Simulation summary

| Compound | Symmetry | System | experiment | Theory | Remark | Result |
|---|---|---|---|---|---|---|
| half-Heusler YNiBi | F-43m | at 4 GPa | - | PET-MAD-S 1.6 (machine-learned potential) | - | cell volume per atom 21.4 Å³/atom |
| shcherbinaite (vanadium(V) oxide) | - | biaxial ε∥ = +3%, (100) plane | unstrained V2O5 (Pmmn): smallest direct gap = 2.3 eV (powder, diffuse reflectance) | PBEsol0 | - | computed min. direct gap 4.603 eV |
| hexagonal RbCdP | P6₃/mmc | - | - | DFT-PBEsol | doubtful: the gap is so narrow that the bands may be inverted | electron effective mass m* 0.03 m0 |
| hexagonal RbKNaSb | P6₃mc | - | - | BLYP | without LO-TO splitting | maximum zone-center phonon frequency (no LO-TO splitting) 127 1/cm |
| trigonal ZnIr₂Sn₂ | P3̄m1 | keeping the MgIr₂Sn₂ lattice | - | DFT-PBEsol | without LO-TO splitting | maximum zone-center phonon frequency (no LO-TO splitting) 198 1/cm |
| Ba2SSe | P4/mmm | on the lattice of Sr2SSe | - | DFT-HSE06 | - | computed min. direct gap 2.554 eV |
| tetragonal ScHfAl | P4/nmm | - | - | DFT-PBEsol | - | (ρλ)_ab 17.27 10⁻¹⁶ Ω m²; ρ × λ parallel to the c axis 20.90 10⁻¹⁶ Ω m²; νH 0.366; aggregate compressional wave velocity VP 4.091 km s⁻¹; transverse wave speed cT in a polycrystalline solid 1.881 km s⁻¹; Debye temperature from elastic constants 227.4 K |
| tetragonal ordered Sc₀.₂Ga₀.₈N | I4/m | - | - | PET-MAD-S 1.6 (machine-learned potential) | - | elastic stiffness coefficient c44 187.1 GPa; νH 0.249; aggregate compressional wave velocity VP 8.018 km s⁻¹; transverse wave speed cT in a polycrystalline solid 4.634 km s⁻¹; Debye temperature from elastic constants 716.9 K |
| alpha-PbO | P4/nmm | +3% biaxial strain in the (110) plane | unstrained PbO (litharge (tetragonal), P4/nmm): density = 9.3 g/cm³; unstrained PbO (α, tetragonal, P4/nmm): a = 3.97, c = 5.02 Å | r²SCAN+rVV10 | - | a-axis length 4.029 Å; lattice parameter c 5.162 Å; calculated density 8.854 g/cc; avg. NN distance rNN 2.330 Å; shortest bond length from O to its first coordination sphere 2.330 Å; longest O–X distance (X = first-shell neighbor) 2.330 Å |
| monoclinic PbCdSn₂Te₄ | P2/m | - | - | DFT-PBEsol | - | cell volume per atom 30.6 Å³/atom |
| rock-salt tin(II) telluride | Fm3̄m | -0.75% uniaxial strain parallel to [001] | unstrained SnTe (rock salt, Fm-3m): zone-centre TO phonon = 3.2 meV (4 K) | PET-MAD-S 1.6 (machine-learned potential) | without LO-TO splitting | maximum zone-center phonon frequency (no LO-TO splitting) 24 1/cm |
| hexagonal Ir₃Pd₃Ge₂Si | P6̄ | - | - | DFT-HSE06 | - | computed E_gap 0.00 eV |
| orthorhombic Cs₃Au₂Br | Immm | P = 3 GPa | - | r²SCANh | - | computed E_gap 2.63 eV |
| orthorhombic CrAg₅ | Cmmm | - | - | MS0 | - | cell volume per atom 16.8 Å³/atom |
| orthorhombic Ga₃AlPBi₂As | Pmm2 | - | - | DFT-HSE06 | doubtful: it includes the strain energy of another functional's geometry | excess enthalpy over a mechanical mixture of Pmm2 Ga₃AlPAs₃ and Pmm2 Ga₃AlPBi₃ 54.79 meV atom⁻¹ |
| Sc3RuAg2 | P4/mmm | on the lattice of Sc3RuPt2 | - | WC | - | computed E_gap 0.00 eV |
| rhombohedral Mg₃N₂ (magnesium nitride) | R3̄c | -0.5% uniaxial strain parallel to [0001] | - | DFT-r2SCAN | - | strain energy 0.193 meV atom⁻¹; stress along the uniaxial loading direction (positive for tension) -0.941 GPa |
| tetragonal Cu₂AlBSe₄ | I4̄ | -1.5% uniaxial strain parallel to [001] | - | DFT-PBEsol | - | cell volume per atom 18.8 Å³/atom |
| Ir2PdAl3 | P4/mmm | on the lattice of Ir2PdGa3 | - | DFT-r2SCAN | - | ρab (phonon-limited, 300 K) 7.288 μΩ·cm; c-axis ρe-ph at 300 K 6.207 μΩ·cm; EPC constant λ 0.300; electronic mean free path ℓ at 300 K 33.43 nm |
| InAsO4 | C2221 | - | - | r²SCAN+D3(BJ)-ATM | - | average high-frequency dielectric constant 3.264; long-wavelength refractive index n∞ averaged over polarisation directions 1.807 |
| Na2AsInTe4 | P2/m | - | - | DFT-PBEsol | - | wavenumber of the lowest-lying optical phonon at the Brillouin zone centre (negative if imaginary) 36.58 1/cm |
| tetragonal PdS (palladium sulfide) | P4₂/mmc | - | - | PET-OMAD-S (machine-learned potential) | - | B0 105 GPa |
| K2PtS2 | Cmc21 | at 2 GPa | - | DFT-r2SCAN | - | wavenumber of the lowest-lying optical phonon at the Brillouin zone centre (negative if imaginary) 23.17 1/cm; average high-frequency dielectric constant 4.940; long-wavelength refractive index n∞ averaged over polarisation directions 2.223 |
| rhombohedral ordered Hf₀.₅Ti₀.₅N | R3̄m | - | - | DFT (LDA) | - | DOS within ~0.4 eV of EF 0.392 states/eV per atom |
| Pt3IrSi2 | P-4m2 | - | - | OFR2 | - | cell volume per atom 15.1 Å³/atom |
| Y2SnMoO8 | I-4 | - | - | DFT-PBEsol | doubtful | electron effective mass m* 3.35 m0 |
| hexagonal Mg₄Pt₂GaSi | P6̄m2 | - | - | HISS | - | DOS within ~0.2 eV of EF 0.129 states/eV per atom |
| monoclinic CsRbAg₂BrCl₃ | Cm | - | - | DFT-r2SCAN | - | electron effective mass m* 0.41 m0 |
| SnGeN2 | I-42d | on the lattice of ZnGeN2 | - | BEEF-vdW | - | DOS within ~0.2 eV of EF 0.266 states/eV per atom |
| Nb6PdPt | Pm-3 | - | - | DFT (LDA) | - | DOS within ~0.4 eV of EF 1.063 states/eV per atom; excess enthalpy over a mechanical mixture of Pm3̄n Nb₃Pt and Pm3̄n Nb₃Pd -1.888 meV atom⁻¹ |
| half-Heusler LaPtBi | F-43m | - | - | DFT-PBEsol | - | computed E_gap 0.00 eV |
| tetragonal ScZrIn | I4mm | - | - | DFT-r2SCAN | - | a-axis length 3.358 Å; lattice parameter c 12.18 Å; calculated density 6.068 g/cc; avg. NN distance rNN 3.109 Å |